First-principles data

Within r2SCANh, CuCaO2Br [Cmcm] is found to have an atomic volume of 17.2 Å3/atom.
Ga8Cu9La2 [R-3m] was studied in DFT-r2SCAN, where its formation energy equals -0.30 eV atom⁻¹.
Within DFT-r2SCAN, Ti3Ca2SrN6 [C2/m] is found to have an atomic volume of 12.0 Å3/atom.
Within r2SCAN+D4, WTeS [P63mc] is found to have a crystal density of 8.85 g/cm^3 and a formation energy with respect to competing phases of 82 meV atom⁻¹.
Li5CuS3 [P3m1] was studied in an optimally tuned hybrid (PBE-based), where its optimally tuned αSR equals 28.0 % and its spread of the Wannier function used for tuning equals 0.60 Å².
Within DFT-HSE06, PtHgSe2 [C2/m] is found to have a theoretical VBM–CBM gap of 1.70 eV.
Within DFT-r2SCAN, NiFeW2B2 [Pmn21] is found to have a shear modulus μ of 183 GPa and a Young's modulus E of 459 GPa.
FeOsCl8 [Cmcm] was studied in r2SCAN with spin-orbit coupling in second variation, where its r2SCAN orbital moment on the atom with the largest magnetic moment equals 0.026 Bohr magnetons.
Within r2SCAN+U, Mn2OCl2 [Fddd] is found to have an atomic volume of 18.3 Å3/atom.
AlCu4K4F15 [P4/m] was studied in DFT-r2SCAN, where its crystal density equals 3.76 g/cm^3, its formation energy with respect to competing phases equals 29 meV atom⁻¹ and its cohesive energy per atom equals 4.10 eV atom⁻¹.
Within DFT-r2SCAN, RuBe2 [P-62m] is found to have an atomic volume of 9.5 Å3/atom.
Within r2SCAN+rVV10, poly(dicarbon monofluoride) [P-3m1] is found to have a crystal density of 3.33 g/cm^3, a formation energy with respect to competing phases of 222 meV atom⁻¹ and a cohesive energy per atom of 6.06 eV atom⁻¹.
Within r2SCAN+D4, heptasulfur monoxide [P21] is found to have a crystal density of 2.14 g/cm^3 and a formation energy with respect to competing phases of 67 meV atom⁻¹.
Within DFT-r2SCAN, MoNbB2 (111) [Amm2] is found to have a specific surface energy of 2.84 J m⁻².
Within r2SCAN+rVV10, ScSO4Cl [C2/c] is found to have a formation energy of -2.32 eV atom⁻¹.
Experiment gives LaF3 (P-3c1) a band gap of 9.7 eV. Within DFT-HSE06, lanthanum fluoride [P63/mmc] is found to have a theoretical VBM–CBM gap of 9.52 eV.
Within r2SCAN+U, Fe2Ni3O6 [C2/m] is found to have a maximum local magnetic moment of 3.96 Bohr magnetons, a μ_0M_s of 0.85 T and an energy gain of the FM state over the most stable alternative spin configuration of -93.7 meV per magnetic atom.
Al2LiNaSe4 [I-4] was studied in HSEsol, where its theoretical direct gap Eg^dir equals 3.89 eV, its crystal density equals 3.38 g/cm^3 and its formation energy with respect to competing phases equals 18 meV atom⁻¹.
BiMgNa [Pnma] was studied in DFT-PBE, where its atomic volume equals 28.7 Å3/atom.
When ZnAl2S4 (Fd-3m) is measured, the volume is 17.88 Å³/atom (diffraction). Within DFT-PBE, ZnAl2S4 [I-4] is found to have an atomic volume of 21.4 Å3/atom.
Fe2Tl2GeAs4 [P42/mcm] was studied in the learned potential PET-OMATPES, at its own relaxed structure and not DFT's, where its V0 (MLIP-relaxed structure) equals 21.95 Å3/atom, its E_f (MLIP energies, MLIP-relaxed geometries) equals 0.150 eV atom⁻¹ and its formation energy with respect to competing phases, with relaxations and energies from the same ML interatomic potential equals 247 meV atom⁻¹.
CaKSb [F-43m] was studied in DFT-HSE06, where its theoretical VBM–CBM gap equals 2.14 eV.
Within mBJ, NaBaBi [P-62m] is found to have a theoretical TB-mBJ direct–fundamental bandgap difference ΔEg of 0.00 eV.
Within DFT-r2SCAN, RbNiC2N2Cl [I4/mmm] is found to have an atomic volume of 19.5 Å3/atom.
Within DFT-r2SCAN, ClF5 [P4/n] is found to have a magnetization M of 0.00 μ_B/atom.
Within revPBE+D3, CH4O2Se [P-1] is found to have a magnetization M of 0.00 μ_B/atom.
Ta4HgSe2 [I4/mmm] was studied in r2SCAN+rVV10, where its theoretical VBM–CBM gap equals 0.00 eV.
Within r2SCAN+rVV10, Ga4FeN5 [Cmc21] is found to have an atomic volume of 11.3 Å3/atom.
U2ZrB4H2 [R-3m] was studied in DFT-PBE, where its maximum local magnetic moment equals 1.28 Bohr magnetons, its μ_0M_s equals 0.00 T, its abs(P(EF)) equals 0.0 % and its energy gain of the FM state over the most stable alternative spin configuration equals -2 meV per magnetic atom.
In the lab, LiF (Fm-3m) shows a volume of 8.17 Å³/atom (diffraction). Within r2SCAN+rVV10, lithium fluoride [Immm] is found to have an atomic volume of 9.4 Å3/atom.
AgRe3Se5 [P-1] was studied in r2SCAN+rVV10, where its crystal density equals 9.17 g/cm^3, its formation energy with respect to competing phases equals 54 meV atom⁻¹ and its cohesive energy per atom equals 4.85 eV atom⁻¹.
Within DFT-PBEsol, ZrTi2Si6 [Cmcm] (compare: mixture) is found to have a GGA-PBEsol bandgap Eg of 0.00 eV.